Computed values

lithium oxide [Fm-3m], +1.2% biaxial strain in the (110) plane | r²SCAN (remark: doubtful) | wavenumber of the lowest-lying optical phonon at the Brillouin zone centre (negative if imaginary): 422.3 1/cm
face-centered cubic ruthenium | vdW-DF2 | volume: 15.0 A^3/atom [measured: Ru (P63/mmc): volume = 13.57 Å³/atom (diffraction)]
VMn3O8 [R-3m], +2.25% uniaxial strain along [11-20], other dimensions held | PBE+D3(BJ) | nearest-neighbor distance averaged over all atoms: 1.918 angstrom | shortest V nearest-neighbour distance: 1.921 angstrom | distance from vanadium to the furthest atom in its first coordination sphere: 1.944 angstrom
TaW6 intermetallic [C2/m], -3.6% biaxial strain in the (001) plane, other dimensions held | EAM (force field) | E(ε) − E(0): 95.63 meV/atom | mean biaxial stress (tension positive): -28.52 GPa
CdZnS2 [P-4m2], on the lattice of CdZnSe2 | Stillinger-Weber (force field) | shear modulus (VRH average): 36.21 GPa | E_VRH: 88.32 GPa | c11: 106.9 GPa | c12: 20.16 GPa | c13: 32.42 GPa | c33: 88.45 GPa
LiAg2Ga intermetallic [Fm-3m] | r²SCAN | E_form: -0.20 eV atom⁻¹
rock-salt gallium nitride | SevenNet-l3i5 (machine-learned potential) (remark: without LO-TO splitting) | highest optical phonon frequency at Γ: 114 1/cm [measured: GaN (F-43m): highest zone-centre phonon = 552 cm⁻¹]
ruthenium nickel germanide RuNiGe4 [R-3m] | SCAN | DOS within ~0.2 eV of EF: 0.453 states/eV per atom
TaNb2 intermetallic [Fmmm], -2.4% biaxial strain in the (001) plane | revPBE | DOS within ~0.2 eV of EF: 1.460 states/eV per atom | Fermi-surface average of vF: 4.582 10⁵ m/s
manganese iron nickel phosphide MnFeNi2P2 [Pmn21], +2% biaxial strain in the (001) plane, other dimensions held | PET-OMat-S (machine-learned potential) | E(ε) − E(0): 9.573 meV/atom | mean biaxial stress (tension positive): 6.363 GPa
lithium bismuthate [R3c] | MACE-MPA-0 (machine-learned potential) | c44: 53.46 GPa | VRH Poisson's ratio: 0.241 | polycrystalline longitudinal elastic wave velocity vl: 4.513 km s⁻¹ | transverse acoustic velocity vT in polycrystalline form: 2.636 km s⁻¹ | Debye temperature from elastic constants: 379.1 K
brucite MgH2O2 | rev-vdW-DF2 | volume: 8.0 A^3/atom [measured: volume = 8.20 Å³/atom (diffraction)]